Simulation summary

Crystal, Symmetry, System, Functional, Result, measured
C16H6F4N2O2, P21/c, -, rVV10, volume per atom 10.1 Å^3/atom, "volume 10.29 Å³/atom (100 K, diffraction)"
HgCl, "I4/mmm, no. 139", -, GW (G0W0 from HSE06), calculated band-gap energy 4.75 eV, band gap 3.5 eV
RhCo3, P-6m2, -, DFT-LDA, DOS within ~0.2 eV of EF 1.317 states/eV per atom; mean Fermi velocity ⟨vF⟩ 2.572 10⁵ m/s; spin polarisation of the electronic states near the Fermi level -3.03 %; maximum site-projected spin moment 1.634 μ_B, -
B5AlN4P2, R3, -0.5% biaxial strain in the (0001) plane, DFT (PBEsol), hole effective mass (harmonic mean over directions) 0.747 m_0; total energy per atom referenced to zero strain 0.888 meV atom⁻¹; mean in-plane stress σ∥ (positive = tensile) -3.245 GPa, -